At the r2SCAN+rVV10 level, a (100)-oriented cubic caesium auride surface (space group Fm$\bar{3}$m, cubic) shows an E$_{vac}$ − E$_{VBM}$ of 4.6 eV. Experimentally, CsAu (Pm-3m) has an ionisation energy of 4 eV (photoemission threshold).
At the DFT (r2SCAN) level, cubic CaAu (space group Pm$\bar{3}$m, cubic) shows a magnetic moment per atom of 0.0 Bohr magnetons per atom.
According to r2SCAN+rVV10, a (11$\bar{2}$)-oriented monoclinic AgMg$_2$InSe$_4$ surface (space group Cm, monoclinic) has a surface energy γ of 0.6 J m-2.
According to r2SCAN+U, Cu4Co3GaO8 (space group R-3m) has a formation energy from the elements of -1.2 eV per atom.
According to DFT-PBEsol, a (310)-oriented monoclinic Ta$_4$O surface (space group C2/m, monoclinic) has a surface energy γ of 2.2 J m-2.
According to r2SCAN+rVV10, cubic trifluoramine (space group Pa$\bar{3}$, cubic) has a crystallographic density D$_x$ of 2.16 g/cm^3 and a cohesive energy E$_c$ of 2.43 eV per atom.
At the r2SCAN+rVV10 level, TlSe-type thallium indium sulfide shows an average volume per atom of 25 A^3/atom. In the lab, TlInS2 (P63/mmc) shows a volume of 23.63 Å³/atom (diffraction).
According to DD-r2SCANH with spin-orbit coupling, Zn2SiO4-III (space group Pnma) has an E$_g$^dir − E$_g$ (DD-r2SCANH) of 0.00 eV.
According to r2SCAN+rVV10, beta-bismuth(I) iodide has a bulk modulus B of 14 GPa.
At the HSE06+D3 level, MnHfSi2Se6 (space group R3) shows a calculated smallest direct gap of 1.86 eV, a crystallographic density D$_x$ of 5.58 g/cm^3 and a ΔE vs. competing phases of 21 meV/atom.
According to DFT (r2SCAN), tetragonal iron thiosilicate (space group P$\bar{4}$2m, tetragonal) has a largest atomic magnetic moment of 3.15 μB, a μ_0M_s of 0.00 T and a ferromagnetic stabilization energy relative to the lowest competing magnetic order of -168 meV per magnetic atom.
At the hybrid DFT (HSE06) level, rhombohedral CaScTaNbO$_3$N$_3$ (space group R3, rhombohedral) shows a calculated VBM–CBM gap of 3.6 eV.
According to r2SCAN+rVV10, orthorhombic mercuric bromoiodide (space group Cmc2$_1$, orthorhombic) has an average volume per atom of 36 A^3/atom.
At the DFT (r2SCAN) level, tetragonal BaSiAt (space group I$\bar{4}$, tetragonal) shows a calculated smallest direct gap of 1.05 eV.
According to DFT (r2SCAN), orthorhombic vanadium monohydride (space group Cccm, orthorhombic) has a calculated VBM–CBM gap of 0.0 eV.
At the r2SCAN+rVV10 level, GaAl4As5 (space group R3m) shows a magnetic moment per atom of 0.0 Bohr magnetons per atom.
According to strained cells' stresses (r2SCAN+rVV10), orthorhombic CuAsTeSe (space group Pnma, orthorhombic) (temperature: 600, bands: hse06, carriers: holes, doping: 19) has a longitudinal elastic modulus (AMSET input) of 71 GPa.
According to DFT (r2SCAN), a (100)-oriented monoclinic TcOsGa$_2$AlGe surface (space group C2, monoclinic) has a WF of 4.6 eV.
According to r2SCAN+U, monoclinic cupric molybdate (space group C2/c, monoclinic) has an average volume per atom of 16 A^3/atom. When CuMoO4 (P-1) is measured, the volume is 12.68 Å³/atom (diffraction).
At the DFT (r2SCAN) level, cubic Cs$_4$CdGa$_{12}$Bi$_6$P$_4$ (space group I$\bar{4}$3m, cubic) shows a G-modulus of 35 GPa and an elastic modulus of 84 GPa.
According to hybrid DFT (HSE06), monoclinic Sr$_2$CaNb$_4$O$_8$Te (space group P2$_1$/m, monoclinic) has a calculated VBM–CBM gap of 1.8 eV.
At the r2SCAN+U level, cubic ZnNiAl$_4$O$_8$ (space group F$\bar{4}$3m, cubic) shows a crystallographic density D$_x$ of 4.52 g/cm^3 and a ΔE vs. competing phases of 31 meV/atom.
According to DFT (r2SCAN), Ba3Ca5Mg2NiPt (space group Imm2) has a formation energy from the elements of -0.2 eV per atom.
According to r2SCAN+rVV10, a (11$\bar{2}$0)-oriented rhombohedral InGaS$_2$ surface (space group R3m, rhombohedral) has a surface energy γ of 0.8 J m-2.
At the DFT (r2SCAN) level, a (201)-oriented monoclinic actinium sesquioxide surface (space group C2/m, monoclinic) shows a surface energy γ of 0.9 J m-2.
At the hybrid DFT (HSE06) level, CdZnInOF5 (space group Pc, No. 7) shows a calculated smallest direct gap of 3.79 eV.
At the DFT (r2SCAN) level, CuBe2BSe4 (space group I-42m) shows a crystallographic density D$_x$ of 4.98 g/cm^3, a ΔE vs. competing phases of 26 meV/atom and a cohesive energy E$_c$ of 4.03 eV per atom.
According to r2SCAN+rVV10, a (010)-oriented orthorhombic hydrogen fluoride surface (space group Cmc2$_1$, orthorhombic) has a surface energy γ of 0.2 J m-2.
At the AMSET (on r2SCAN's bands) level, trigonal NaSbTeO$_6$ (space group P321, trigonal) (wavelength: 248, thickness: 2000, diameter: 80, bias: 5, gap: HSE06, bands: semilocal) shows a photodiode electron mobility μ$_n$ of 106.7 cm²/(V s) and a μ$_p$ in the photodiode of 1.3 cm²/(V s).
At the hybrid DFT (HSE06) level, spinel magnesium gallium oxide shows an assured conduction-band density of states effective mass at the HSE06 level of 0.31 m_0 and a smallest HSE06 direct gap between the first and second conduction bands near the band edge (up to 5 eV) of 2.88 eV.
At the r2SCANh level, monoclinic CsRb$_2$Hf$_3$Ge$_3$TaO$_{16}$ (space group Cm, monoclinic) (remark: without LO-TO splitting) shows a top zone-centre optical mode of 895 1/cm.
At the hybrid DFT (HSE06) level, calcium-ferrite-type CaGa$_2$O$_4$ shows a calculated VBM–CBM gap of 5.1 eV.